formula  space group  case  method  remark  result  observed
half-Heusler BiNiY  -  -  PBEsol  -  volume per atom 21.7 Å³/atom  -
O3-ScNaO2  -  -2.4% uniaxial strain parallel to [0001]  PBE  without LO-TO splitting  highest-frequency Γ mode without LO–TO splitting 522 cm-1  -
WVO4  I-4m2  -  PET-OMat-S (machine-learned potential)  -  second-order elastic constant C44 39.55 GPa; ν_H 0.356; longitudinal sound velocity v_l (polycrystalline) 6.028 km/s; isotropic aggregate V_S 2.848 km/s; θ_D from elastic constants 408.5 K  -
VCuSSe  Pmm2  biaxially strained by -1% in the (001) plane  AM05  -  net spin moment 0.50 μB per atom  -
Si3CGe2  P3m1  biaxially strained by +3% in the (0001) plane  SCAN  -  D(E) averaged from about 0.2 eV below to about 0.2 eV above E_F 0.067 states/eV per atom; energy difference ΔE with respect to the unstrained lattice 20.40 meV per atom; average in-plane normal stress (+ tensile, − compressive) 6.013 GPa  -
ordered Ge0.6Sn0.4Te  C2/m  -  PBEsol  -  formation energy from the elements -0.15 eV/atom  -
PbGe4Se3Te2  R3m  -  PBEsol  -  hole conductivity effective mass (directional harmonic mean) 0.120 m_0  -
PdCoFe2  P4/mmm  biaxially strained by -1% in the (001) plane  PBE  -  D(E) averaged from about 0.2 eV below to about 0.2 eV above E_F 0.790 states/eV per atom; Fermi velocity averaged over the Fermi surface 3.236 10⁵ m/s; spin polarization around the Fermi energy -62.34 %; highest spin moment of any atom 2.809 μ_B  -
Sn2ZrPb3O9  P4/mmm  constrained to the Pb3ZrTi2O9 lattice  r2SCAN  -  average nearest-neighbour interatomic distance 2.165 Å; mean bond length between the Sn site and its 6 nearest neighbours 2.004 Å  -
ordered Cs0.5Na1.5S  C2/m  constrained to the CsAg3S2 lattice  PBEsol  -  average nearest-neighbour interatomic distance 2.691 Å; average first-shell bond length around the Na site 2.864 Å  -
Mg6WTeO12  R-3  -  HSE06@PBE  -  calculated band gap E_g 5.12 eV  -
ordered ZnS0.5Se0.5  I212121  -  PBEsol  -  total energy with respect to the P-4m2 configuration with 33% unlike-atom pairs -1.470 meV per atom  -
ordered W0.125Mo0.875N  P-6m2  -  MACE-MPA-0 (machine-learned potential)  -  bulk modulus 422 GPa  -
HgAg2SiTe4  I-42m  -  LDA  -  volume per atom 29.5 Å³/atom  -
TlAuCs2I6  P4/mmm  -  PBE  -  D(E) averaged from about 0.2 eV below to about 0.2 eV above E_F 0.344 states/eV per atom  -
Si2CGe  R3m  -  PET-OMat-S (machine-learned potential)  -  volume per atom 15.3 Å³/atom  -
cubic caesium antimonide  -  -  PBE+D3(BJ)  -  calculated band gap E_g 0.78 eV  band gap = 1.6 eV (DO3)
hexagonal WO3  P6/mmm  -  r2SCAN  -  volume per atom 15.0 Å³/atom  volume = 14.99 Å³/atom (diffraction)
SnSi3  P21/m  on the lattice of GeSi3  LDA  doubtful  D(E) averaged from about 0.2 eV below to about 0.2 eV above E_F 0.178 states/eV per atom  -
ordered Sn0.5Si0.5O2  P2  -  MACE-MPA-0 (machine-learned potential)  -  polycrystalline shear modulus in the Voigt-Reuss-Hill approximation 19.02 GPa; Hill Young's modulus E_H 45.36 GPa; ν_H 0.193; longitudinal sound velocity v_l (polycrystalline) 3.685 km/s; isotropic aggregate V_S 2.274 km/s; θ_D from elastic constants 297.2 K  -
ordered Ta0.5Nb0.5N  Imm2  -3% biaxial strain in (100), no Poisson relaxation  PBEsol  -  average nearest-neighbour interatomic distance 2.159 Å; shortest N–X distance (X in the first shell) 2.159 Å; longest N–neighbour distance in the first coordination sphere 2.176 Å  -
SnHgNi2  P-6m2  -  SCAN  doubtful: it includes the strain energy of another functional's geometry  formation energy from the elements -0.08 eV/atom  -
face-centered cubic platinum  -  -  PBEsol  -  D(E) averaged from about 0.2 eV below to about 0.2 eV above E_F 1.791 states/eV per atom; Fermi velocity averaged over the Fermi surface 4.319 10⁵ m/s; polycrystalline shear modulus in the Voigt-Reuss-Hill approximation 67.43 GPa; Hill Young's modulus E_H 187.8 GPa; second-order elastic constant C11 360.5 GPa; second-order elastic constant C12 255.3 GPa  shear modulus = 62.2 GPa, Young's modulus = 170 GPa (polycrystal, wire), C11 = 346.7 GPa (fcc, 298 K), C12 = 250.7 GPa (single crystal, 300 K)
CoFeRb2F6  Fm-3m  -  PBE+U  -  highest spin moment of any atom 4.250 μ_B  -